Computed values

According to PET-OMATPES (a learned potential that was trained on r²SCAN), at its own relaxed structure and not DFT's, Fe2VSn [Fm-3m] has a volume per atom of 14.6 A^3/atom. When it is measured, the volume is 13.23 Å³/atom (diffraction).
According to PBE, D024 Pd3Zr [P6_3/mmc, #194] has a formation energy from the elements of -0.83 eV per atom. In the lab, it shows a formation enthalpy of -337.6 kJ/mol (powder, direct synthesis calorimetry).
At the HSE06 level, KF [Fm-3m] shows a unit-cell parameter a of 5.369 Å. Experimentally, it has a = 5.33 Å (sodium chloride structure, 298 K).
According to HSE06+D3, NiLuSi3 [Cmmm, #65] has a unit-cell parameter a of 3.820 Å, a lattice parameter b of 20.559 Å and a lattice parameter c of 3.814 Å.